Simulation summary

Calculations on tetragonal Ba4SnF10 in I4/m, no. 87 with GGA-PBEsol yield a volume per atom of 18.6 Å^3/atom.

Calculations on hexagonal FeAl5 in P-62m, no. 189 (spins alternating (0001) planes) with GGA-PBEsol yield a volume per atom of 14.2 Å^3/atom.

Calculations on orthorhombic PdPb in Pnma, no. 62 with GGA-PBEsol yield a volume per atom of 20.6 Å^3/atom.

Experiment gives USiO4 (I41/amd) a volume of 12.77 Å³/atom (diffraction). Calculations on coffinite (USiO4) with SevenNet-l3i5 (machine-learned potential) yield a volume per atom of 12.9 Å^3/atom.

Calculations on Pd2Pb in P63/mmc (-1% biaxial strain in the (0001) plane) with GGA-PBEsol yield a volume per atom of 17.3 Å^3/atom.

In experiments on CF5NS2 (P-1) at ambient pressure, the volume is 15.72 Å³/atom (diffraction). Calculations on triclinic CF5NS2 in P-1, no. 2 (at 6 GPa) with rev-vdW-DF2 yield a volume per atom of 11.8 Å^3/atom.

Calculations on tetragonal Ta7Ru in I4/mmm, no. 139 with vdW-DF2 yield a volume per atom of 18.6 Å^3/atom.

In experiments on CdGeP2 (I-42d), the volume is 22.15 Å³/atom (diffraction). With PET-OMAD-S (machine-learned potential), we obtain for chalcopyrite CdGeP2 a volume per atom of 22.1 Å^3/atom.

Calculations on cubic Ar in Fm-3m, no. 225 (at 2 GPa) with PET-MAD-S 1.6+D3(BJ) (machine-learned potential) yield a volume per atom of 28.8 Å^3/atom.

With GGA-PBEsol, we obtain for LaRhZn in P-62m a volume per atom of 20.0 Å^3/atom.

Calculations on monoclinic InAl2As3 in Cc, no. 9 with HSE yield a volume per atom of 24.5 Å^3/atom.

With vdW-DF2, we obtain for tetragonal AgRu in P4/mmm, no. 123 a volume per atom of 17.3 Å^3/atom.

Calculations on trigonal TiVS4 in P-3m1, no. 164 with r2SCAN+D3(BJ)-ATM yield a volume per atom of 18.4 Å^3/atom.

Calculations on Ni3In2 in P-3m1 with LDA yield a volume per atom of 14.8 Å^3/atom.

As measured, unstrained Cu4O3 (I41/amd) has a volume of 12.09 Å³/atom (diffraction). With GGA-PBEsol, we obtain for Cu4O3 in I41/amd (-2.4% biaxial strain in the (110) plane) (remark: doubtful) a volume per atom of 11.7 Å^3/atom.

Calculations on hexagonal YSn3N4 in P63/mmc, no. 194 with r2SCAN+SOC yield a volume per atom of 14.5 Å^3/atom.

With r²SCAN, we obtain for tetragonal Li4Ag in I4/m, no. 87 a volume per atom of 16.9 Å^3/atom.

Calculations on Ru5Al6 in Immm with GGA-PBEsol yield a volume per atom of 14.1 Å^3/atom.

Calculations on Cd3Sn4GeO8 in Pm (at 3 GPa) with rev-vdW-DF2 yield a volume per atom of 16.3 Å^3/atom.

Calculations on rhombohedral Al6Si5 in R-3c, no. 167 (+1% uniaxial strain along [0001]) with GGA-PBEsol yield a volume per atom of 19.1 Å^3/atom.

Calculations on TiNiAl6 in C2 with MEAM (force field) yield a volume per atom of 15.2 Å^3/atom.

Measurements on unstrained C5FeO5 (C2/c) find a volume of 16.01 Å³/atom (diffraction). With PET-MAD-S 1.6+D3(BJ) (machine-learned potential), we obtain for monoclinic C5FeO5 in C2/c, no. 15 (-1.2% biaxial strain in the (100) plane) a volume per atom of 14.8 Å^3/atom.

Calculations on orthorhombic SnW3Se8 in Imm2, no. 44 with r2SCAN+D3(BJ) yield a volume per atom of 22.1 Å^3/atom.

With r2SCAN+D3(BJ), we obtain for Cu2RhBr6 in R-3 a volume per atom of 23.7 Å^3/atom.